KCdPO4 (I-4) | r²SCAN (remark: without LO-TO splitting) | highest phonon wavenumber at q = 0 (without LO–TO splitting) 1021 cm^-1
Zn2STe (P3m1), biaxially strained by -2.4% in the (11-20) plane | GGA-PBEsol | total energy per atom referenced to zero strain 9.285 meV atom⁻¹ | mean in-plane stress σ∥ (positive = tensile) -2.627 GPa
ZrTiGe (P4/nmm) | GGA-PBEsol | density of electronic states g(E) within roughly 0.2 eV on either side of the Fermi level 0.851 states/eV per atom | G_Hill 70.17 GPa | aggregate Young's modulus Y (VRH) 180.1 GPa | free-carrier plasma energy averaged over all directions 3.709 eV | Drude plasma frequency for light polarized in the basal plane 4.229 eV | unscreened plasma frequency along c 2.349 eV
Cs2PdBr3Cl (Amm2) | PET-MAD-S 1.6+D3(BJ) (machine-learned potential) | bulk modulus 12 GPa
Ti2RhPtGa2 (P-6m2), biaxially strained by +0.8% in the (0001) plane | HSE | lowest zone-centre optic mode frequency (negative when imaginary) 51.93 cm^-1
SrHfAu2Ga2 (P-6m2) | GGA-PBEsol | density of electronic states g(E) within roughly 0.2 eV on either side of the Fermi level 0.312 states/eV per atom | G_Hill 45.14 GPa | aggregate Young's modulus Y (VRH) 115.1 GPa | C11 197.8 GPa | C12 94.60 GPa | C13 30.14 GPa
Cd5HgSSe5 (R3) | r2SCAN0 | calculated band gap Eg 2.3 eV
GaAl3As2PSb (Pm), +1% biaxial strain in the (001) plane | HSE | volume per atom 24 Å³/atom
La3Zn2 (I4/mmm) | MACE-MPA-0 (machine-learned potential) (remark: without LO-TO splitting) | highest phonon wavenumber at q = 0 (without LO–TO splitting) 111 cm^-1
GeBi4Te7 (P-3m1), under uniaxial strain of -2.4% in the [11-20] direction | r2SCAN+rVV10 | calculated band gap Eg 0.7 eV [expt.: unstrained GeBi4Te7 (P-3m1): band gap = 0.21 eV (powder, temperature dependence of resistivity in the intrinsic region)]
YOs2P2 (I4/mmm) | HSE12s | calculated band gap Eg 0.0 eV
K4SeTe (R-3m) | r²SCAN | conduction-band effective mass 0.33 m_e